* BaNi2Zn9 [I4_1/amd]: DFT-r2SCAN average volume per atom 16 Å³/atom
* Ba3FeO5 [Pnma]: DFT-HSE06 average volume per atom 18 Å³/atom
* RbNiAs [C2/m]: DFT-r2SCAN average volume per atom 28 Å³/atom
* Sr2Sn [Fm-3m]: DFT-HSE06 average volume per atom 43 Å³/atom [measured: Sr2Sn (Pnma): volume = 37.94 Å³/atom (diffraction)]
* SrPdSb [Pnma]: DFT-r2SCAN average volume per atom 25 Å³/atom
* Nb2CS MAX phase [P6_3/mmc]: DFT-r2SCAN average volume per atom 14 Å³/atom
* Au2O3 [Fdd2]: DFT-r2SCAN average volume per atom 13 Å³/atom [measured: volume = 12.95 Å³/atom (diffraction)]
* SrCoRuO5 [P21/c]: DFT-r2SCAN average volume per atom 12 Å³/atom
* Fe7Al3 [C2/m]: DFT-r2SCAN average volume per atom 12 Å³/atom
* Zn2GeS4 [Pmn2_1]: DFT-r2SCAN average volume per atom 21 Å³/atom
* Ga2GeO5 [Pnnm]: DFT-HSE06 average volume per atom 12 Å³/atom
* LiCdAs [P4/nmm]: DFT-r2SCAN average volume per atom 21 Å³/atom
* Mg2GeSiN4 [Pmn2_1]: DFT-HSE06 average volume per atom 11 Å³/atom
* B4C [Cm]: r2SCAN+rVV10 average volume per atom 7 Å³/atom
* ScTiAs [P4/nmm]: DFT-r2SCAN average volume per atom 18 Å³/atom
* ZnCoFe4O8 [R3m]: r2SCAN+U average volume per atom 11 Å³/atom